ZrFe4Si2 in P42/mnm was studied in PBE, where its atomic volume equals 12.7 Å3/atom.

Within SevenNet-0 (machine-learned potential), BiAsO4 in I-4 is found to have an atomic volume of 25.0 Å3/atom. In the lab, BiAsO4 (P21/c) shows a volume of 13.35 Å³/atom (diffraction).

SiC in P63/mmc was studied in GFN1-xTB (tight binding), where its atomic volume equals 15.5 Å3/atom. As measured, SiC (R3m) has a volume of 10.35 Å³/atom (diffraction).

KLuSn2O6 in Amm2 (under 1.5 GPa) was studied in PBEsol, where its atomic volume equals 13.0 Å3/atom.

Cs2LiAlI6 in P4/mmm was studied in PET-OMAD-S (machine-learned potential), where its atomic volume equals 38.3 Å3/atom.

hexagonal tungsten disilicide in P6222 (under biaxial strain of +2.4% in the (0001) plane) was studied in PW91, where its atomic volume equals 14.1 Å3/atom. Experimentally, unstrained WSi2 (I4/mmm) has a volume of 13.48 Å³/atom (diffraction).

ordered In0.5Ga0.5P0.25Sb0.25As0.5 in C2 (under 4 GPa) was studied in PBE+D3, where its atomic volume equals 25.2 Å3/atom.

Within PBE+D3(BJ), NbWS2Se2 in P-6m2 (uniaxial strain ε = +3% along [0001]) is found to have an atomic volume of 19.7 Å3/atom.

C15 CaAl2 in Fd-3m was studied in PBEsol, where its atomic volume equals 20.9 Å3/atom. When CaAl2 (Fd-3m) is measured, the volume is 21.49 Å³/atom (diffraction).

Within MACE-MPA-0 (machine-learned potential), rock salt mercury sulfide is found to have an atomic volume of 21.9 Å3/atom. Experimentally, HgS (F-43m) has a volume of 25.05 Å³/atom (diffraction).

Pd2PtNiSi4 in Pm was studied in SevenNet-0 (machine-learned potential), where its atomic volume equals 14.5 Å3/atom.

ordered K0.5Na0.5MgAs in P4mm was studied in PBE, where its atomic volume equals 25.7 Å3/atom.

Within SevenNet-0 (machine-learned potential), GaAl2BBi4 in P3m1 is found to have an atomic volume of 29.9 Å3/atom.

GeSb2SeTe3 in Imm2 was studied in PET-MAD-S 1.6 (machine-learned potential), where its atomic volume equals 31.5 Å3/atom.

Within GFN1-xTB (tight binding), InGa3N3Sb in P3m1 is found to have an atomic volume of 15.6 Å3/atom.

RhCo2 in P-3m1 (under biaxial strain of +1% in the (0001) plane) was studied in SevenNet-l3i5 (machine-learned potential), where its atomic volume equals 12.3 Å3/atom.

Within PBE, InGaNAs in Pmm2 is found to have an atomic volume of 19.4 Å3/atom.

SnSi2O6 in C2 was studied in rigid-ion Morse (force field) (remark: doubtful: it relaxed to a cell whose proportions differ from the given one's by over 8%), where its atomic volume equals 14.8 Å3/atom.

ordered Cd0.2Hg0.8Te in R3m was studied in PBE, where its atomic volume equals 37.1 Å3/atom.

ordered Cd0.5Hg0.5S0.5Se0.5 in Pmm2 was studied in PET-MAD-S 1.6 (machine-learned potential), where its atomic volume equals 27.5 Å3/atom.

ZrPtS4 in P2/c (under 2 GPa) was studied in PET-OMAD-S+D3(BJ) (machine-learned potential), where its atomic volume equals 18.0 Å3/atom.

Within PET-OMat-S (machine-learned potential), RuNi3N in C2/m is found to have an atomic volume of 10.8 Å3/atom.

ordered Hf0.5Zr0.25Ti0.25O2 in P-4m2 (under 1.5 GPa) was studied in PET-OMAD-S (machine-learned potential), where its atomic volume equals 10.5 Å3/atom.

CoNiAl2 in P4/mmm (under 12 GPa) was studied in MEAM (force field) (remark: doubtful: it relaxed to a cell whose proportions differ from the given one's by over 8%), where its atomic volume equals 11.1 Å3/atom.

Within PBEsol, rock salt indium arsenide is found to have an atomic volume of 22.6 Å3/atom. Measurements on InAs (F-43m) find a volume of 27.79 Å³/atom (diffraction).

HfZrNb3CN4 in Imm2 (under biaxial strain of -3% in the (001) plane) was studied in PBE, where its atomic volume equals 11.1 Å3/atom.

Within PBE+U, Eu2AgGe3 in Fddd is found to have an atomic volume of 25.2 Å3/atom.

Within PBE, CuPt-ordered Ga2PAs in R3m is found to have an atomic volume of 22.3 Å3/atom.

Li3Cd in Fm-3m (uniaxial strain ε = +1.5% along [111]) was studied in SCAN, where its atomic volume equals 18.2 Å3/atom.

ordered TiSi0.5Ge0.5 in Pmmm (under biaxial strain of +1% in the (001) plane) was studied in LDA, where its atomic volume equals 14.6 Å3/atom.

NaMn4SbO7 in Cmc21 was studied in PBE+U, where its atomic volume equals 13.9 Å3/atom.

chalcopyrite copper indium diselenide in I-42d (under biaxial strain of -1% in the (001) plane) was studied in PET-OMat-S+D3(BJ) (machine-learned potential), where its atomic volume equals 24.2 Å3/atom. In the lab, unstrained CuInSe2 (I-42d) shows a volume of 24.26 Å³/atom (diffraction).